Computed values

When PbGe2SnTe5 (P3m1) (at 1 GPa) is calculated with WC, the calculated VBM–CBM gap is 0.00 eV. When AuI₄Li (P2₁/c, no. 14) (+0.5% (001) biaxial strain) is calculated with LDA, the calculated smallest valence-to-conduction band gap at the same k-point is 0.450 eV. When C₂Hf₅N₃ (R3̄m, no. 166) (-1.5% (0001) biaxial strain) is calculated with SevenNet-l3i5 (machine-learned potential), the E_strain is 8.221 meV per atom and the average in-plane stress (σxx + σyy)/2 (tensile > 0) is -7.366 GPa. When SSe₃V₂ (P3m1, no. 156) (in the W₂SSe₃ lattice) is calculated with LDA, the DOS within ~0.2 eV of EF is 0.803 states/eV per atom, the near-EF spin polarization is -9.41 % and the highest spin magnetic moment among all atomic sites is 0.512 Bohr magnetons. When Ga₄Ni₃ (C2/m, no. 12) is calculated with PET-OMat-S (machine-learned potential), the average volume per atom is 14.6 Å³/atom. In the lab, Ga4Ni3 (Ia-3d) shows a volume of 13.27 Å³/atom (diffraction). When a sheet of WMoS4 is calculated with PBE, the ionization potential (IP) is 5.83 eV. We ran PBE on Ag₂AlCo (P3m1, no. 156) (ferromagnetic (0001) sheets with alternating magnetization) and found that its net spin moment is 0.00 μB/atom. When AgLaO₆Ti₂ (P4/mmm, no. 123) is calculated with MACE-MPA-0+D3(BJ) (machine-learned potential), the arithmetic mean of the Voigt and Reuss shear moduli is 85.04 GPa, the VRH Young's modulus is 223.6 GPa, the elastic constant C11 is 339.1 GPa, the elastic constant C12 is 112.0 GPa, the elastic constant C13 is 145.4 GPa and the elastic constant C33 is 327.6 GPa.